We ran hybrid DFT (HSE06) on a Hf dopant on a Ba site (6-fold site) in trigonal Ba5Co5O14 [P-3m1] (1 out of 5) and found that its calculated widest DOS gap near the Fermi level E_F is 2.478 eV, its calculated energy separation between the highest filled and lowest empty states is 2.478 eV, its M_tot per cell is 9 Bohr magnetons and its maximum atom-resolved spin moment is 2.949 Bohr magnetons. When a Se dopant on a Sb site in rhombohedral K3Ag3Sb2 [R-3m] (1 out of 8) is calculated with hybrid DFT (HSE06), the calculated widest DOS gap near the Fermi level E_F is 1.653 eV and the calculated energy separation between the highest filled and lowest empty states is 0.000 eV. When Zn substituting for Hg (site 2 of 4) in Cd3Hg4STe6 [P1] (1 in 8) is calculated with hybrid DFT (HSE06), the calculated widest DOS gap near the Fermi level E_F is 0.696 eV and the calculated energy separation between the highest filled and lowest empty states is 0.696 eV. We ran PBE0-1/3 on tetragonal ordered InP0.25As0.5Sb0.25 [P-42m] and found that its calculated widest DOS gap near the Fermi level E_F is 1.313 eV and its calculated energy separation between the highest filled and lowest empty states is 1.313 eV. When a Cl dopant on a S site in cubic ordered Hg0.25Zn0.75S [P-43m] (doped with 6.25% chlorine) is calculated with LMBJ, the calculated widest DOS gap near the Fermi level E_F is 2.466 eV and the calculated energy separation between the highest filled and lowest empty states is 0.000 eV. We ran hybrid DFT (HSE06) on monoclinic GaAl5P3As3 [Pm] and found that its calculated widest DOS gap near the Fermi level E_F is 2.052 eV and its calculated energy separation between the highest filled and lowest empty states is 2.052 eV. We ran hybrid DFT (HSE06) on a Sn dopant on a Ga site in chalcopyrite CuGaS2 (1 out of 8) (remark: doubtful) and found that its calculated widest DOS gap near the Fermi level E_F is 0.707 eV, its M_tot per cell is 0.500 Bohr magnetons and its maximum atom-resolved spin moment is 0.106 Bohr magnetons. Experimentally, undoped CuGaS2 (chalcopyrite, I-42d) has a band gap of 2.4 eV. We ran RS-DDH on Ag2CdO4 [C2/c] and found that its calculated widest DOS gap near the Fermi level E_F is 1.907 eV and its calculated energy separation between the highest filled and lowest empty states is 1.907 eV. When a P dopant on an O site (site 2 of 4) in monoclinic CaAl2O4 [P2_1/m] (doped with 3.12% phosphorus) is calculated with B3PW91 (remark: doubtful), the calculated widest DOS gap near the Fermi level E_F is 2.474 eV. We ran hybrid DFT (HSE06) on Cl substituting for S (site 2 of 4) in Ag2ZnSiS4 [Pc] (1 in 16) and found that its calculated widest DOS gap near the Fermi level E_F is 2.379 eV and its calculated energy separation between the highest filled and lowest empty states is 0.000 eV. Measurements on undoped Ag2ZnSiS4 (monoclinic, Pc) find a band gap of 3.28 eV (direct). When S substituting for O (next to 1 Hf and 2 V) in V4HfTiO10 [Amm2] (1 in 30) is calculated with PBE0-1/3, the calculated widest DOS gap near the Fermi level E_F is 4.183 eV, the calculated energy separation between the highest filled and lowest empty states is 4.183 eV, the M_tot per cell is 24 Bohr magnetons and the maximum atom-resolved spin moment is 1.660 Bohr magnetons. We ran DFT (PBEsol) on a S dopant on an I site (2-fold site) in rhombohedral KYIn2I6 [R3] (1 out of 18) and found that its calculated widest DOS gap near the Fermi level E_F is 1.685 eV and its calculated energy separation between the highest filled and lowest empty states is 0.067 eV. When beta-GaS [P63/mmc] is calculated with GW (G₀W₀@r2SCAN), the calculated widest DOS gap near the Fermi level E_F is 2.618 eV and the calculated energy separation between the highest filled and lowest empty states is 2.618 eV. In experiments on it, the band gap is 2.5 eV. When a Cr dopant on a Li site in cubic Li2O [Fm-3m] (1 out of 32) is calculated with hybrid DFT (HSE06) (remark: doubtful), the calculated widest DOS gap near the Fermi level E_F is 2.884 eV. In the lab, undoped Li2O (Fm-3m) shows a band gap of 8.0 eV. When neutral interstitial Fr in hexagonal FrNiBr3 [P6_3/mmc] (30 atoms per supercell) is calculated with DFT (r2SCAN), the calculated widest DOS gap near the Fermi level E_F is 1.462 eV and the calculated energy separation between the highest filled and lowest empty states is 0.000 eV. We ran hybrid DFT (HSE06) on rhombohedral RuGaF6 [R-3] (remark: doubtful) and found that its calculated widest DOS gap near the Fermi level E_F is 2.800 eV.